We ran PBEsol on tetragonal CdZn₂BeS₄ (P4̄2m) (fixed BeZn₂CdSe₄ cell) and found that its static dielectric constant is 11.5.

We ran r2SCAN on ceria (CeO2) (Fm-3m) (+4.5% shear strain between [001] and [110]) and found that its static dielectric constant is 28.2. When unstrained CeO2 (cubic, Fm-3m) is measured, the static permittivity is 26.

When orthorhombic HgAs₂ (Pna2₁) is calculated with r2SCAN (remark: doubtful), the static dielectric constant is 20.6.

We ran r2SCAN on Mg2HgZn2S5 (I-4m2) (at 1.5 GPa) and found that its static dielectric constant is 9.8.

When triclinic AlAgCl₃Br (P1) is calculated with PBEsol, the static dielectric constant is 4.9.

When Ac4N2TeSeI2 (Cm) is calculated with r2SCAN, the static dielectric constant is 14.3.

We ran PBEsol on cubic aluminum monophosphide and found that its static dielectric constant is 10.5. When it is measured, the static permittivity is 9.8 (compilation).

We ran r²SCAN+D3(BJ) on tetragonal silver zinc phosphate (AgZnPO₄) (I4̄) (-0.8% isotropic strain within the (001) plane) and found that its static dielectric constant is 6.6.

We ran r2SCAN on orthorhombic AlGa₄In₂P₇ (Imm2) and found that its static dielectric constant is 11.6.

When tetragonal Ca₅Se₄Te (I4/m) (-2% isotropic strain within the (001) plane) is calculated with PBEsol, the static dielectric constant is 12.2.

We ran PBEsol on tetragonal SnBe₂SiP₄ (I4̄) (remark: doubtful) and found that its static dielectric constant is 12.3.

When Cd6S2TeSe3 (Cm) is calculated with r2SCAN (remark: doubtful), the static dielectric constant is 10.2.

We ran r2SCAN on scheelite lutetium vanadate (+0.5% isotropic strain within the (110) plane) and found that its static dielectric constant is 16.0.

When tetragonal GaFrO₂ (I4̄2d) is calculated with r2SCAN, the static dielectric constant is 13.0.

When orthorhombic HfSn₂SiO₈ (Cmmm) is calculated with PBEsol, the static dielectric constant is 24.5.

We ran PBEsol on orthorhombic Zn₃Se₂Te (Imm2) (remark: doubtful) and found that its static dielectric constant is 10.9.